Computed values

According to GLLB-SC, a sheet of beta-GaSe (space group P63/mmc) (1 layer) has a calculated smallest direct gap of 3.377 eV. In experiments on bulk GaSe (P63/mmc), the smallest direct gap is 1.97 eV (powder, diffuse reflectance). According to r²SCAN, BaGa$_{5}$ (space group No. 191) has a volume of 22 Å³ per atom. According to r²SCAN, orthorhombic PbO (remark: doubtful: it includes the strain energy of another functional's geometry) has a formation energy of -1.2 eV per atom. In experiments on PbO (Pbcm), the formation enthalpy is -217.3 kJ/mol (massicot (yellow), 298.15 K). According to GGA-PBE, ZrTi5O6 (space group P-6) has a density of states within about 0.4 eV of the Fermi level of 0.198 states/eV per atom and an energy of mixing from TiO and ZrO in the P-62m structure of 18.64 meV/atom.